Calculated properties

crystal, space group, case, lab value, theory, remark, highest phonon wavenumber at q = 0 (without LO–TO splitting) [1/cm]
HfAsP, P4/nmm, -, -, DFT-PBEsol, without LO-TO splitting, 331
Al2NP, P-4m2, -, -, r2SCAN+D3(BJ), without LO-TO splitting, 628
IrSr2H5, I4mm, +3.6% uniaxial strain along [001], -, PET-OMAD-S (machine-learned potential), without LO-TO splitting, 1920
HfSeH2, R3m, -2.25% biaxial strain in the (0001) plane, -, DFT-r2SCAN, without LO-TO splitting, 1501
zinc-blende ZnSe, -, +1.5% uniaxial strain along [110], "unstrained ZnSe (zinc blende, F-43m): highest zone-centre phonon = 205 cm⁻¹ (powder, 300 K, Raman scattering)", LDA+U, without LO-TO splitting, 219
Cd2MgS3, I-4m2, +1.5% uniaxial strain along [001], -, DFT-PBEsol, without LO-TO splitting, 350
RhNb, P4/mmm, -, -, vdW-DF-cx, without LO-TO splitting, 232
BiK2CsF6, R3, -, -, DFT-r2SCAN, without LO-TO splitting, 423